Simulation summary

When O2Si in P-3m1 is calculated with HSE06+D3(BJ), the computed E_g^dir is 8.648 eV and the median optical excitation energy is 16.59 eV. Experiment gives O2Si (P42/mnm) an optical gap of 8.75 eV (single crystal, 290 K, optical absorption threshold).
When BrCaHO in P6_3mc is calculated with LDA, the computed E_g^dir is 4.178 eV.
We ran HSE06+D3 on C2H4N2S2 in P21/c and found that its computed E_g^dir is 3.300 eV.
When KIn3Sb2Te2 in P-4m2 is calculated with HSE06, the computed E_g^dir is 0.843 eV.
When Mg2C in Fm-3m (-2.25% biaxial strain in the (001) plane, other dimensions held) is calculated with rSCAN, the computed E_g^dir is 2.083 eV.
When Mg2O6SbY in R3 is calculated with HSEsol, the computed E_g^dir is 5.464 eV and the hole effective mass (harmonic mean over directions) is 3.290 m_e.
We ran GW (G0W0@r²SCAN) on Mg2SnTe4 in I-42m and found that its computed E_g^dir is 2.550 eV.
When AsOS in I4/mmm is calculated with r2SCAN (remark: doubtful: the gap is so narrow that the bands may be crossed or inverted), the computed E_g^dir is 0.599 eV.
When Ge2O6Ti in P-31m (same cell size and shape as ZrGe2O6) is calculated with HSE06, the computed E_g^dir is 3.639 eV.
When Ca2SnO4 in Pbam (+1% biaxial strain in the (100) plane) is calculated with HSE06, the computed E_g^dir is 4.478 eV, the elastic strain energy is 1.980 meV per atom and the ⟨σ_∥⟩ (tension positive) is 2.637 GPa. As measured, unstrained Ca2SnO4 (Pbam) has a band gap of 5.05 eV.
We ran revPBE0 on Ba2BrGaO3 in P4/nmm (3 GPa) and found that its computed E_g^dir is 4.416 eV.
When ordered Cd0.625Hg0.375S in P3m1 (ordering with P3m1 symmetry, 38% of pairs unlike) is calculated with TPSSh, the computed E_g^dir is 1.145 eV and the median optical excitation energy is 5.793 eV.
When Be2Cd3Se4Te in R3m (+1% [0001] uniaxial strain) is calculated with HSE06, the computed E_g^dir is 0.811 eV, the elastic strain energy is 0.754 meV per atom and the applied uniaxial stress (σ > 0 for tension) is 0.963 GPa.
When Hf3PtSe8 in P1 (-2% biaxial strain parallel to (001)) is calculated with M06-SX, the computed E_g^dir is 1.315 eV.
When Ag3C6CsK2 in C2/m (same cell size and shape as RbK2Ag3C6) is calculated with evGW@r²SCAN, the computed E_g^dir is 5.013 eV.
We ran HSE06+D3 on C2H6Zn in P21/c (at 1 GPa) and found that its computed E_g^dir is 5.664 eV.
When AsBaCdF in P4/nmm is calculated with evGW0@PBEsol, the computed E_g^dir is 1.632 eV.
We ran PBE0 on C16H11N3 in P-1 (3 GPa) and found that its computed E_g^dir is 3.013 eV.
We ran HISS on C8H9NOS in P-1 (at 1.5 GPa) and found that its computed E_g^dir is 4.931 eV and its hole effective mass (harmonic mean over directions) is 2.150 m_e.
We ran r2SCAN on AuBa4CuSb2 in P4/mmm and found that its computed E_g^dir is 0.945 eV.
We ran B3PW91 on LaN2OTa in Fmmm (+1.5% biaxial strain parallel to (100)) and found that its computed E_g^dir is 1.994 eV. When unstrained LaN2OTa (alloy, Imma) is measured, the band gap is 2.0 eV (optical measurement).
We ran HSE06+D3 on C3H9ClPb in P2_1/m and found that its computed E_g^dir is 5.174 eV.
We ran optB88-vdW on CS2 in P4_2/mnm and found that its computed E_g^dir is 2.731 eV.
We ran HSE06+D3(BJ) on BGaNP in Cmm2 and found that its computed E_g^dir is 2.049 eV.